Calculated properties

As measured, BN (hexagonal (h-BN), P63/mmc) has a smallest direct gap of 6.45 eV (film, doped, 300 K, photocurrent excitation spectroscopy). According to N12-SX, BN [Fmm2] (+4.5% [100]/[010] shear strain) has a calculated smallest valence-to-conduction band gap at the same k-point of 5.954 eV and a m$_{h}$* (harmonic average over directions) of 0.900 m_0.

According to B1WC, Cd$_{2}$TeSO$_{8}$ [P-4m2] has a calculated smallest valence-to-conduction band gap at the same k-point of 3.797 eV.